Within rev-vdW-DF2, TiReS4 in P-6m2 (on the lattice of TiReSe4) is found to have a N(E) within ~0.2 eV of EF of 0.576 states/eV per atom, a near-EF spin polarization of 17.64 % and a maximum site-projected spin moment of 0.089 μ_B.
Within PBE, epsilon-FeSi in P213 (+2% biaxial strain in the (111) plane) is found to have a lowest zone-centre optic mode frequency (negative when imaginary) of 202.4 cm^-1.
MgS in P63mc was studied in PBE, where its cell volume per atom equals 23.1 Å³ per atom. Measurements on MgS (Fm-3m) find a volume of 17.61 Å³/atom (diffraction).
GdAu2Sn4 in Pnma was studied in PBE+U, where its maximum site-projected spin moment equals 6.970 μ_B.
Within HSE06, LaSi2TaO8 in I-4m2 is found to have a calculated smallest direct gap of 4.666 eV.
Zr2CN in P4/mmm (+1.2% biaxial strain in the (001) plane) was studied in PBEsol, where its N(E) within ~0.2 eV of EF equals 0.259 states/eV per atom and its Fermi velocity averaged over the Fermi surface equals 7.813 10⁵ m/s.
Ga2TeSe in P63mc (+3% biaxial strain in the (0001) plane, other dimensions held) was studied in PBE+D3(BJ) (remark: without LO-TO splitting), where its highest optical phonon frequency at Γ equals 274 cm^-1.
Ga2B2N3As in P-6m2 (on the lattice of Al2B2N3As) was studied in rev-vdW-DF2, where its electron band mass equals 0.17 mₑ.
MnFeNi6 in P4/mmm was studied in vdW-DF-C09, where its total magnetic moment per atom equals 1.18 Bohr magnetons per atom.
Na2LaYO4 in C2/m (-1% uniaxial strain along [100]) was studied in PBE, where its hole eff. mass (directional harmonic avg.) equals 1.508 mₑ, its ΔE vs. the undeformed cell equals 0.472 meV per atom and its tension-positive uniaxial stress equals -0.901 GPa.
cubic perovskite PbTiO3 (started as Pm-3m) was studied in HSE06, where its calculated smallest direct gap equals 2.666 eV.
Within r2SCAN, HfZrN2 in P-3m1 (+0.75% uniaxial strain along [11-20]) is found to have a mean transverse normal strain of -0.150 %.